Within r²SCAN, tetragonal Pt$_{5}$Sn$_{2}$ in P4/mmm is found to have an average DOS within approximately ±0.2 eV of the Fermi level of 0.195 states/eV per atom.
Within rSCAN, rhombohedral Ti$_{3}$MoN$_{4}$ in R$\bar{3}$m is found to have an average DOS within approximately ±0.2 eV of the Fermi level of 0.467 states/eV per atom.
Hg₄SSeTe₂ in I4̄, tetragonal was studied in PBEsol+D3 (remark: doubtful: it includes the strain energy of another functional's geometry), where its enthalpy of formation equals -0.15 eV atom⁻¹.
hexagonal InB$_{2}$P$_{3}$ in P6$_{3}$/m was studied in rVV10, where its second-order elastic constant C$_{33}$ equals 27.17 GPa, its second-order elastic constant C$_{44}$ equals 1.88 GPa and its polycrystalline Poisson's ratio ν (Hill average) equals 0.299.
tetragonal Au$_{4}$Sn$_{2}$BiSb in I$\bar{4}$m2 was studied in AM05, where its average DOS within approximately ±0.2 eV of the Fermi level equals 0.409 states/eV per atom.
Within HSE, rhombohedral PbHg$_{2}$ZnSe$_{4}$ in R3m is found to have a cell volume per atom of 30.0 Å^3/atom.
Within HSE, tetragonal plutonium hexaboride (PuB$_{6}$) in P4/mmm is found to have a calculated bandgap energy of 0.00 eV.
Within r2SCAN+rVV10, trigonal TiRe$_{2}$S$_{4}$Se$_{2}$ in P3m1 (at 1 GPa) is found to have an average DOS within approximately ±0.2 eV of the Fermi level of 0.556 states/eV per atom.
HgZn6Se7 in R3m was studied in r²SCAN, where its cell volume per atom equals 23.6 Å^3/atom.
orthorhombic copper zinc tin sulfide (Cu$_{2}$ZnSnS$_{4}$) in Ama2 was studied in GGA-PBEsol, where its cell volume per atom equals 19.5 Å^3/atom. In experiments on Cu2ZnSnS4 (I-4), the volume is 20.02 Å³/atom (293 K, diffraction).
Within GGA-PBEsol, AgTlMnTe2 in F222 (at 2 GPa) is found to have a max. atomic spin moment m$_{s}$ of 3.841 μ_B.
tetragonal La$_{2}$CrRu$_{3}$P$_{4}$ in P$\bar{4}$m2 was studied in LDA+SOC, where its max. atomic spin moment m$_{s}$ equals 2.282 μ_B and its maximum absolute site-resolved orbital moment m$_{orb}$ equals 0.015 μ_B.
rhombohedral SrMg$_{2}$P$_{2}$O$_{8}$ in R$\bar{3}$ was studied in GGA-PBEsol, where its calculated lowest direct band-gap energy E$_{dir}$ equals 5.402 eV.
tetragonal Cu$_{2}$GaTiS$_{4}$ in I$\bar{4}$ (on the lattice of Cu2GaAlS4) was studied in r²SCAN, where its total magnetic moment per atom equals 0.12 μB/atom.
Within r²SCAN, tetragonal Al$_{4}$P$_{3}$Bi in I$\bar{4}$2m (on the lattice of Ga4P3Bi) is found to have a VRH shear modulus G of 44.50 GPa, a Young's modulus (Voigt–Reuss–Hill average) of 112.4 GPa, a second-order elastic constant C$_{11}$ of 119.9 GPa, a second-order elastic constant C$_{12}$ of 58.65 GPa and a second-order elastic constant C$_{13}$ of 58.98 GPa.
Within LAK, cubic MgNbCo$_{2}$ in Fm$\bar{3}$m is found to have an average DOS within approximately ±0.2 eV of the Fermi level of 0.888 states/eV per atom, a mean magnitude of the group velocity on the Fermi surface of 2.461 10⁵ m/s, a spin polarisation of the electronic states near the Fermi level of -24.35 % and a max. atomic spin moment m$_{s}$ of 1.307 μ_B.